First-principles data

## SrPbHf2O6 in Imm2, +1.5% biaxial strain in the (100) plane
HSE06 results
V/N: 13.9 Å^3/atom

## gold trichloride in P2_1/c, -0.5% uniaxial strain along [100]
rev-vdW-DF2 results
V/N: 26.3 Å^3/atom
expt.: unstrained AuCl3 (P21/c): volume 26.81 Å³/atom (diffraction)

## In2Rh in I4/mcm
PBEsol results
V/N: 19.4 Å^3/atom

## MoRh6Ga in P4/mmm
PBEsol results
V/N: 13.7 Å^3/atom